{"compound": "monoclinic Ga2S3", "space_group": "Cc", "system": "at 2 GPa", "method": "DFT (r2SCAN)", "remark": "without LO-TO splitting", "highest zone-center phonon frequency [cm-1]": 411, "experiment": "Ga2S3 (Cc) at ambient pressure: highest zone-centre phonon 411 cm⁻¹ (powder, infrared spectroscopy)"}
{"compound": "Lu2 Se1 Si1", "space_group": "P4/mmm", "method": "DFT-PBEsol", "density of states within about 0.2 eV of the Fermi level [states/eV per atom]": 0.201, "mean Fermi velocity [10⁵ m/s]": 5.947, "shear modulus (Hill average) [GPa]": 49.77, "Young's modulus (Hill average) [GPa]": 124.2, "elastic constant C11 [GPa]": 134.8, "elastic constant C12 [GPa]": 89.21}